Simulation summary

Experimentally, CrN (Fm-3m) has a highest zone-centre phonon of 403 cm⁻¹ (film, 300 K, far-infrared ellipsometry). With hybrid DFT (HSE06), we obtain for chromium nitride (CrN) (P6<sub>3</sub>/mmc, #194) a frequency of the highest optical mode at Γ calculated with the HSE06 hybrid functional, neglecting LO–TO splitting of 694 cm^-1, a band strength A of the most intense infrared absorption with the HSE06 hybrid functional of 1455 km/mol per formula unit, a total IR intensity per unit volume (HSE06) of 143.19 km/mol per Å³, a HSE06-calculated ratio of the strongest infrared line's strength to the summed strength of all lines of 57 % and a position of the strongest IR peak (HSE06) of 411 cm^-1.

Calculations on vanadium oxide (VO) (P6<sub>3</sub>/mmc, #194) with hybrid DFT (HSE06) yield a frequency of the highest optical mode at Γ calculated with the HSE06 hybrid functional, neglecting LO–TO splitting of 537 cm^-1, a band strength A of the most intense infrared absorption with the HSE06 hybrid functional of 533 km/mol per formula unit, a total IR intensity per unit volume (HSE06) of 46.75 km/mol per Å³, a HSE06-calculated ratio of the strongest infrared line's strength to the summed strength of all lines of 58 % and a position of the strongest IR peak (HSE06) of 504 cm^-1.

Calculations on Hf<sub>2</sub>ZnN<sub>2</sub>S<sub>2</sub> (R-3m, #166) with hybrid DFT (HSE06) yield a frequency of the highest optical mode at Γ calculated with the HSE06 hybrid functional, neglecting LO–TO splitting of 616 cm^-1, a band strength A of the most intense infrared absorption with the HSE06 hybrid functional of 4176 km/mol per formula unit, a total IR intensity per unit volume (HSE06) of 76.96 km/mol per Å³, a HSE06-calculated ratio of the strongest infrared line's strength to the summed strength of all lines of 52 % and a position of the strongest IR peak (HSE06) of 533 cm^-1.

With hybrid DFT (HSE06), we obtain for pyrite-type MgSe<sub>2</sub> (Pa-3, #205) a frequency of the highest optical mode at Γ calculated with the HSE06 hybrid functional, neglecting LO–TO splitting of 285 cm^-1, a band strength A of the most intense infrared absorption with the HSE06 hybrid functional of 392 km/mol per formula unit, a total IR intensity per unit volume (HSE06) of 12.16 km/mol per Å³ and a HSE06-calculated ratio of the strongest infrared line's strength to the summed strength of all lines of 48 %.

With hybrid DFT (HSE06), we obtain for lithium copper hafnium oxide (LiCu<sub>3</sub>Hf<sub>2</sub>O<sub>6</sub>) (P6<sub>3</sub>/mcm, #193) a frequency of the highest optical mode at Γ calculated with the HSE06 hybrid functional, neglecting LO–TO splitting of 779 cm^-1, a band strength A of the most intense infrared absorption with the HSE06 hybrid functional of 2235 km/mol per formula unit, a total IR intensity per unit volume (HSE06) of 48.46 km/mol per Å³, a HSE06-calculated ratio of the strongest infrared line's strength to the summed strength of all lines of 30 % and a position of the strongest IR peak (HSE06) of 624 cm^-1.

Calculations on NiAs-type FeN (P63/mmc) with hybrid DFT (HSE06) (remark: relaxed again to a volume 9% larger than its try's) yield a frequency of the highest optical mode at Γ calculated with the HSE06 hybrid functional, neglecting LO–TO splitting of 609 cm^-1.